DFT results

According to r2SCAN+rVV10, CaPtP in P-6m2 has a formation enthalpy of -1.25 eV atom⁻¹.
According to r²SCAN, TaOI2 in C2/m has a computed Kane energy at the minimum direct band gap of 0.00 eV.
According to the Wannier-Mott model (on r2SCAN's masses and permittivity), Sr₂NiTiO₆ in Fm3̄m, #225 has a Wannier-Mott exciton binding energy of 0.034 eV and a Wannier-Mott exciton radius of 21.2 Å.
According to r²SCAN, Ba₄Nb₇O₁₅ in P4/mmm, #123 has a density of 6.79 g/cm3, a decomposition energy ΔEd (compound minus competing phases) of 4 meV atom⁻¹, an E_coh per atom of 6.61 eV atom⁻¹ and an electronic DOS g(EF) of 0.19 per eV per atom.
According to r2SCAN+D4, ZrTe₂Br₅ in C2/m, #12 has a computed minimum vertical gap between the valence and conduction bands of 1.25 eV.
At the r2SCAN, of the electrons alone, at long wavelengths level, KNb(BO₃)₂ in R3̄c, #167 shows a linear birefringence of 0.318 and a refr. index of 1.860.
According to r2SCAN+rVV10, KAuTe₂ in P4/mbm, #127 has an average electron effective mass of 0.61 m₀.
At the AMSET, without screening, in r2SCAN with spin-orbit coupling level, TlScSe₂ in R3̄m, #166 (temperature: 600, carriers: electrons, doping: 19) shows an electron mobility at 600 K (AMSET) of 3 cm²/Vs and an n-type Seebeck coefficient S (10¹⁹ cm⁻³, 600 K, AMSET) of -558 μV/K.
At the r²SCAN level, Aurivillius-phase strontium bismuth tantalate in Cmc2₁, #36 shows a density of 8.66 g/cm3, a decomposition energy ΔEd (compound minus competing phases) of -19 meV atom⁻¹ and an E_coh per atom of 6.02 eV atom⁻¹. In experiments on SrBi2Ta2O9 (Cmc21), the density is 8.801 g/cm³ (from XRD lattice parameters).
According to r2SCAN, for one domain at 0 K, RbNaSiO₃ in P2₁, #4 has an unsigned longitudinal piezoelectric modulus d in the c direction of 0.0 pC/N.
According to r²SCAN, cubic yttrium oxide has a cell volume per atom of 14.9 A^3/atom. In experiments on it, the volume is 14.91 Å³/atom (diffraction).
At the linear response in PBEsol level, La4Th in I4/m shows an electron-phonon coupling strength of 1.72.
At the PBEsol, from the optical spectrum level, BaAl2Si2 in I4/mmm (wavelength: 532, thickness: 10) shows an ωp,intra of 4.30 eV.
At the r2SCAN+D4 level, 2H-molybdenum disulfide in P6₃/mmc, #194 shows a formation enthalpy of -1.00 eV atom⁻¹. Experimentally, it has a formation enthalpy of -275.7 kJ/mol (hexagonal, 298 K).
According to HSE, BaSr₄CaO₆ in P3m1, #156 has a cell volume per atom of 17.2 A^3/atom.
At the DFT-LDA level, NaCo(CO3)2 in R-3 (compare: mixture) shows a V0 (LDA) of 9.12 A^3/atom and an E_form calculated within the LDA of -1.674 eV atom⁻¹.
According to r2SCAN+D4, SbOCl (antimony oxychloride) in C2/m, #12 has a cell volume per atom of 21.9 A^3/atom. Experiment gives SbOCl (P21/c) a volume of 22.66 Å³/atom (diffraction).
At the r²SCAN level, BaSbO₂Cl in Cmcm, #63 shows a largest principal effective mass of holes of 22.25 m₀, a splitting between the top two valence bands at the VBM of 1.26 eV, a minimum interband spacing to the next-higher band over near-edge electron states of 0.90 eV, a smallest separation ΔE_min to the next band for near-edge hole states of 1.19 eV, an energy of the lowest opposite-spin conduction state above the conduction band minimum of 0.00 eV and an energy separation between the VBM and the opposite-spin valence band edge of 0.00 eV.
According to r²SCAN, LiCuSn₂ in P3̄m1, #164 has a computed band gap Eg of 0.00 eV.
At the HSE level, stannite copper cadmium tin selenide shows a computed minimum vertical gap between the valence and conduction bands of 0.63 eV. Experiment gives it a band gap of 0.96 eV.
At the optB86b-vdW level, K3AgBr4 in Pm-3m shows a cell volume per atom of 31.8 A^3/atom.
At the r²SCAN level, CaCu₂Si₂ in I4/mmm, #139 shows a phonon-limited resistivity at room temperature along the most conductive direction (r2SCAN) of 6.87 μΩ-cm, a resistivity ratio of the least conductive to the most conductive direction at the r2SCAN level of 1.41, a ρph(77 K) from Ziman's formula with r2SCAN of 1.03 μΩ-cm, a phonon-limited (1/ρ)(dρ/dT) at room temperature from r2SCAN of 0.393 % per K, a Drude relaxation time at room temperature (r2SCAN) of 16.2 fs and an intraband plasma energy at the r2SCAN level of 5.95 eV.
At the GGA-PBEsol level, ZrW₃Tc₄ in Im3̄m, #229 shows a density of 13.99 g/cm3 and an electronic DOS g(EF) of 0.68 per eV per atom.
At the a calculation of effective masses (r2SCAN on HSE06's structure, without spin-orbit coupling) level, tetragonal copper cadmium germanium selenide shows a lowest hole effective mass in any crystal direction of 0.69 m₀, a largest principal effective mass of holes of 0.77 m₀, a splitting between the top two valence bands at the VBM of 0.00 eV, a minimum interband spacing to the next-higher band over near-edge electron states of 1.78 eV, a smallest separation ΔE_min to the next band for near-edge hole states of 0.00 eV and an energy of the lowest opposite-spin conduction state above the conduction band minimum of 0.00 eV.